ordered SrS$_{0.25}$Se$_{0.75}$ (Pmmm) by PET-MAD-S 1.6 (machine-learned potential) => average volume per atom 30.0 Å³/atom
AsNO (I212121) by LDA => average volume per atom 14.6 Å³/atom
Mg4STe3 (P3m1) by r2SCAN+D3(BJ) => average volume per atom 30.2 Å³/atom
ordered Ba$_{0.75}$Sr$_{0.25}$Mg (Im-3m) by r2SCAN => average volume per atom 40.7 Å³/atom
KAgTe (P4/nmm) by PET-OMAD-S (machine-learned potential) => average volume per atom 29.2 Å³/atom
Hf$_2$TiFe$_6$Sn$_3$ (Immm) by r2SCAN => average volume per atom 14.2 Å³/atom
cadmium metagermanate (R-3c) by PBEsol => average volume per atom 10.4 Å³/atom [experimental value: CdGeO3 (C2/c): volume = 12.98 Å³/atom (diffraction)]
Ca$_2$SnSeS$_2$ (C2) by PET-OMAD-S (machine-learned potential) => average volume per atom 23.9 Å³/atom